DFT results

Compound & Symmetry & Case & Functional & Remark & Result & measured \\
\hline
IrCuAl2 & Cmme & - & GGA-PBEsol & - & density of states within about 0.2 eV of the Fermi level 0.082 states/eV per atom & - \\
W4NiGaC2 & P-6m2 & - & HSE & - & lowest optical phonon at the zone centre (negative if imaginary) 48.24 cm⁻¹ & - \\
MgCd3Se3S & R3m & - & GGA-PBEsol & doubtful & mean electronic relative permittivity 6.530; long-wavelength refractive index (mean over directions) 2.555 & - \\
HfW2NbSi4 & Pmm2 & - & PBEsol+DMFT & - & largest lasting moment of a d shell in the paramagnet 0.089 μB; largest instantaneous moment of a d shell 1.719 μB; mass enhancement of the quasiparticles 1.027 & - \\
Hf2SnSiO8 & I-4m2 & - & HSEsol & doubtful: it includes the strain energy of another functional's geometry & energy of mixing from HfSiO4 and HfSnO4 in the I41/amd structure 33.37 meV/atom & - \\
Ga3AlN3P & P3m1 & - & HSE12 & - & calculated band gap 0.00 eV & - \\
HfRuIrAl & F-43m & using the TiRuIrAl cell parameters & M11 & - & calculated smallest direct gap 4.605 eV & - \\
SrCaAuCu & Amm2 & - & r2SCAN+SOC & - & calculated band gap 0.00 eV & - \\
Sc2CH2 & P-3m1 & using the Sc2CF2 cell parameters & rVV10 & - & lowest optical phonon at the zone centre (negative if imaginary) 184.7 cm⁻¹ & - \\
NbTa5 & Cmmm & - & r2SCAN+rVV10 & - & volume 17.9 Å³/atom & - \\
NbV3Pd8 & C2/m & using the Ta3NbPd8 cell parameters & GGA-PBEsol & doubtful; without LO-TO splitting & highest zone-center phonon frequency 199 cm-1 & - \\
HfOHI & R-3m & - & r2SCAN+D3(BJ) & - & density 8.535 g/cm³; mean distance to the nearest neighbour 2.308 Å; lattice constant a 3.621 Å; lattice constant c 33.15 Å; mean distance from the Hf site to its 7 nearest neighbours 2.156 Å & - \\
LiHSe & Cc & - & HSE & without LO-TO splitting & highest zone-center phonon frequency 2390 cm-1 & - \\
YZnP & P-6m2 & using the YCuP cell parameters & HISS & - & density of states within about 0.2 eV of the Fermi level 0.102 states/eV per atom & - \\
GaSi2Ge & R3m & - & r2SCAN+SOC & - & density of states within about 0.2 eV of the Fermi level 0.359 states/eV per atom; mean Fermi velocity 10.86 10⁵ m/s & - \\
RbKH2Cl4 & I422 & - & r²SCAN & - & volume 25.0 Å³/atom & - \\
Cd2Zn2S3Se & P3m1 & - & GGA-PBEsol & without LO-TO splitting & highest zone-center phonon frequency 331 cm-1 & - \\
MgSn4Se5 & R-3m & -1% biaxial strain in the (0001) plane & PET-OMat-S (machine-learned potential) & - & energy relative to the unstrained cell 0.971 meV/atom; mean in-plane stress, positive in tension -0.593 GPa & - \\
SnSi6C7 & I-4m2 & - & PET-OMAD-S (machine-learned potential) & without LO-TO splitting & highest zone-center phonon frequency 869 cm-1 & - \\
rhombohedral boron nitride & - & +2% [11-20] uniaxial strain, lateral dimensions fixed & r2SCAN+rVV10 & - & calculated band gap 4.49 eV & unstrained BN (3-layer polytype, R3m): optical gap = 5.95 eV (8 K, micro-photoluminescence) \\
GaB3N4 & Pm & - & r2SCAN+SOC & - & calculated smallest direct gap 3.067 eV & - \\
Au4SnSb & C2/m & - & GGA-PBEsol & - & lattice constant a 8.841 Å; lattice constant b 4.899 Å; lattice constant c 6.576 Å; density 13.83 g/cm³; mean distance to the nearest neighbour 2.838 Å; β of the conventional cell 119.9 ° & - \\
MgAl2GeN4 & I-42m & +1.5% equibiaxial strain in (100) & r²SCAN & - & volume 11.2 Å³/atom & - \\
CuAlSTe & I212121 & - & PET-OMat-S (machine-learned potential) & - & shear modulus (Hill average) 27.62 GPa; Young's modulus (Hill average) 71.92 GPa; Poisson's ratio (Hill average) 0.302; longitudinal speed of sound in a polycrystal 4.644 km/s; transverse speed of sound in a polycrystal 2.474 km/s; elastic Debye temperature 289.3 K & - \\